Q: What does SevenNet-l3i5 (machine-learned potential) give for hexagonal K₅AgSe₃ [P-62m, hexagonal] (remark: without LO-TO splitting)?
A: The highest phonon wavenumber at q = 0 (without LO–TO splitting) is 161 1/cm.

Q: What does PET-MAD-S 1.6+D3(BJ) (machine-learned potential) give for LiHgP [F-43m] (+2% biaxial strain in the (111) plane)?
A: The lowest optical-branch frequency at the BZ center (negative for an imaginary mode) is 134.1 1/cm.

Q: What does GLLB-SC give for SbTaCl8 [Cmmm] (at 2 GPa)?
A: The electron band mass is 0.64 m₀.

Task: estimate the PBE+D3(BJ) result for monoclinic ZrPt₃Se₈ [C2/m, monoclinic] (+3% uniaxial strain parallel to [001]).
Answer: largest Pt–ligand distance in the first coordination shell 2.604 Å and strain averaged over the two transverse directions -1.275 %

Task: estimate the r²SCAN result for cubic zinc arsenide (Zn₃As₂) [Ia-3, cubic] ((001) in-plane biaxial strain of +2%).
Answer: total energy per atom referenced to zero strain 3.941 meV per atom and average in-plane stress (tensile positive) 1.734 GPa

Q: What does r²SCAN give for cubic calcium fluoride (CaF₂) [Fm-3m, cubic] (shear strain of +4.5% between the [001] and [110] directions)?
A: The total energy per atom referenced to zero strain is 3.008 meV per atom and the tangential stress is 1.591 GPa.

Q: What does r²SCAN give for tetragonal AlInN₂ [P4/nmm, tetragonal]?
A: The calculated minimum direct energy gap is 2.061 eV.
Experimentally, Al0.5In0.5N (alloy, wurtzite, P63mc) has an optical gap of 2.56 eV (film, sputtered on sapphire, degenerate n-type 10^20-10^21 cm-3, Burstein-Moss shifted).

Q: What does HSE06@PBE give for In3Ga3WO12 [R3] (-2% biaxial strain in the (0001) plane)?
A: The calculated energy band gap is 3.4 eV.

Task: estimate the PBEsol result for orthorhombic IrCo₃ [Pmm2, orthorhombic] (remark: doubtful).
Answer: net magnetization 1.3 μB per atom

Task: estimate the PBEsol result for rhombohedral BiPFe₂O₆ [R3m, rhombohedral] (ferromagnetic).
Answer: mean density of states in a window of roughly ±0.2 eV centred on E_F 0.359 states/eV per atom, spin polarisation near the Fermi level -99.25 % and maximum local spin moment 3.442 μ_B

Q: What does PBEsol give for Ir2PdNiGe4 [Pm]?
A: The formation enthalpy is -0.4 eV per atom.

Task: estimate the PBE result for cubic CdSnAl₄O₈ [F-43m, cubic].
Answer: atomic volume 11 Å^3/atom

Q: What does PBEsol give for WFe [Cmmm] (-3.6% biaxial strain in the (001) plane, other dimensions held)?
A: The net magnetization is 0.0 μB per atom.

Task: estimate the PBEsol result for TaNb2MoCo8 [R3m] (+2% biaxial strain in the (0001) plane).
Answer: length of lattice vector a 4.770 Å, unit-cell parameter c 22.61 Å, density 10.45 g/cc, mean nearest-neighbour distance 2.442 Å, shortest Nb–neighbor distance in the first coordination shell 2.639 Å and largest Nb–ligand distance in the first coordination shell 2.978 Å

Task: estimate the PBEsol result for NiAs-type AlP [P63/mmc].
Answer: atomic volume 16 Å^3/atom

Task: estimate the PBEsol result for CsKGe2Br6 [Pm] (remark: doubtful).
Answer: orientationally averaged effective hole mass (harmonic average) 2.016 m₀

Q: What does r2SCAN0 give for ScBiO2Te [I4mm] (-3% biaxial strain in the (110) plane)?
A: The calculated energy band gap is 2.3 eV.

Task: estimate the PET-MAD-S 1.6 (machine-learned potential) result for rhombohedral AgIn [R-3m, rhombohedral] ((0001) in-plane biaxial strain of +2%).
Answer: total energy per atom referenced to zero strain 3.135 meV per atom and average in-plane stress (tensile positive) 1.218 GPa

Task: estimate the r2SCAN+D3(BJ)-ATM result for trigonal Ag₂AuI₃ [P-3m1, trigonal] (remark: doubtful: it includes the strain energy of another functional's geometry).
Answer: formation enthalpy -0.3 eV per atom

Task: estimate the PBEsol result for rhombohedral AlIn₃SbP₃ [R3m, rhombohedral].
Answer: atomic volume 26 Å^3/atom

Q: What does PET-OMAD-S (machine-learned potential) give for tetragonal PdMg [P4/mmm, tetragonal] (remark: without LO-TO splitting)?
A: The highest phonon wavenumber at q = 0 (without LO–TO splitting) is 253 1/cm.

Q: What does r²SCAN give for trigonal HfTi₂Mo₃N₆ [P3m1, trigonal]?
A: The formation enthalpy is -1.1 eV per atom.

Q: What does PBEsol give for triclinic In₁₀SbP₃As₆ [P1, triclinic] (shear strain of +4.5% between the [001] and [100] directions)?
A: The total energy per atom referenced to zero strain is 5.605 meV per atom and the tangential stress is 1.502 GPa.

Task: estimate the MACE-MPA-0 (machine-learned potential) result for CaCdAsI [P-6m2] (remark: without LO-TO splitting).
Answer: highest phonon wavenumber at q = 0 (without LO–TO splitting) 204 1/cm

Q: What does PBE+D3 give for montroydite (mercury(II) oxide) [Pnma, orthorhombic]?
A: The atomic volume is 18 Å^3/atom.
As measured, it has a volume of 16.07 Å³/atom (diffraction).

Q: What does r²SCAN give for TaC [P3m1] (at 2 GPa)?
A: The atomic volume is 14 Å^3/atom.
In experiments on TaC (Fm-3m) at ambient pressure, the volume is 11.04 Å³/atom (diffraction).

Q: What does SevenNet-0+D3(BJ) (machine-learned potential) give for LaLuAl2O6 [Pm]?
A: The atomic volume is 12 Å^3/atom.

Task: estimate the HSE06@PBE result for CsGaF4 [I-4m2].
Answer: calculated minimum direct energy gap 7.863 eV

Task: estimate the PBE result for ferroelectric orthorhombic zirconium dioxide ((001) in-plane biaxial strain of +0.5%).
Answer: orientationally averaged effective hole mass (harmonic average) 1.880 m₀, total energy per atom referenced to zero strain 0.712 meV per atom and average in-plane stress (tensile positive) 1.919 GPa

Q: What does optB88-vdW give for rock-salt scandium nitride?
A: The mean density of states in a window of roughly ±0.2 eV centred on E_F is 0.019 states/eV per atom.

Task: estimate the MACE-MPA-0 (machine-learned potential) result for ullmannite nickel antimony sulfide ((001) in-plane biaxial strain of +0.8%).
Answer: atomic volume 18 Å^3/atom
When unstrained NiSbS (P213) is measured, the volume is 16.95 Å³/atom (diffraction).

Task: estimate the r²SCAN result for Co6Cd2CN [P4/mmm].
Answer: mean density of states in a window of roughly ±0.2 eV centred on E_F 0.545 states/eV per atom, spin polarisation near the Fermi level -51.61 % and maximum local spin moment 1.658 μ_B